DFT results

cubic strontium metagermanate (Pm-3m) by AM05 → K0 175 GPa [experimental value: bulk modulus 203 GPa (powder, synchrotron X-ray diffraction at 22-55 GPa)]
Sr2YNbO6 (P21/c) by r2SCAN+D3 → volume 14.0 Å^3/atom [experimental value: volume 14.05 Å³/atom (293 K, diffraction)]
delafossite CuLaO2 (R-3m) by r2SCANh → E_form -2.54 eV/atom
A15 PbNb3 (Pm-3n) by optB86b-vdW → a 5.335 Å [experimental value: a = 5.27 Å (Cr3Si type)]
half-Heusler BiPdLa by rev-vdW-DF2 → volume 27.4 Å^3/atom
γ-dinickel orthosilicate by optB88-vdW (remark: in its own antiferromagnetic order) → magnetization M 0.00 Bohr magnetons per atom
antifluorite dirubidium sulfide by r2SCAN → a 7.792 Å [experimental value: a = 7.64 Å (CaF2 type (C1))]
FeB-type hafnium monosilicide (Pnma) by r2SCAN0 → volume 16.8 Å^3/atom [experimental value: volume 16.97 Å³/atom (diffraction)]
orthorhombic barium sulphate (Pnma) by HSEsol → K0 60 GPa [experimental value: bulk modulus 58.5 GPa (barite-type orthorhombic, powder, high-pressure x-ray diffraction)]
vacancy-ordered double perovskite rubidium hexabromotellurate(IV) (Fm-3m), on the r2SCAN+rVV10 structure by r2SCAN with spin-orbit coupling → calculated bandgap 1.95 eV [experimental value: optical gap 2.0 eV (300 K, diffuse reflectance)]
AlCl3 (C2/m) by r2SCAN → volume 23.4 Å^3/atom [experimental value: volume 22.09 Å³/atom (diffraction)]
ScSI (Pmmn) by SCAN → volume 30.7 Å^3/atom
orthorhombic Be2BO4H (Pbca) by r2SCAN → a 4.426 Å, b-axis length 9.762 Å, c-axis lattice parameter 12.139 Å [experimental value: a = 4.436, b = 9.654, c = 12.347 Å (diffraction, on the paper's own axes)]
olivine lithium iron(II) phosphate by AM05 → volume 10.3 Å^3/atom [experimental value: volume 10.39 Å³/atom (293 K, diffraction)]
Sr2Co2O5 (Ima2) by rVV10 → a 16.363 Å, b-axis length 5.462 Å, c-axis lattice parameter 5.383 Å [experimental value: a = 15.778, b = 5.574, c = 5.47 Å (diffraction, on the paper's own axes)]
rock-salt burnt lime by HSEsol → high-frequency dielectric constant ε∞ 3.38 [experimental value: electronic permittivity 3.4 (rock salt)]
cubic Pt3Tm (Pm-3m) by vdW-DF-cx (remark: 4f moments left out) → magnetization M 0.00 Bohr magnetons per atom
Mg2Pb (Fm-3m) by vdW-DF3-opt2 → K0 36 GPa [experimental value: bulk modulus 38.6 GPa]
wolframite-type nickel tungsten oxide by PBE+U → E_form -1.91 eV/atom [experimental value: formation enthalpy -270.9 kcal/mol, or -1.958 eV/atom (298 K)]
RbSb (P212121), on the r2SCAN+rVV10 structure by HISS → calculated bandgap 1.27 eV [experimental value: band gap 0.88 eV]
scheelite lutetium lithium fluoride by revPBE → a 5.261 Å, c-axis lattice parameter 10.772 Å [experimental value: a = 5.13, c = 10.55 Å]
rock-salt strontium monotelluride (Fm-3m) by PBE → C33 75.2 GPa, C44 14.8 GPa, C66 14.8 GPa
Mo2S3 (P21/m) by rVV10 → a 6.192 Å, b-axis length 3.243 Å, c-axis lattice parameter 8.750 Å, β 102.44 deg
TlCr5Se8 (C2/m) by optB88-vdW → E_form -0.56 eV/atom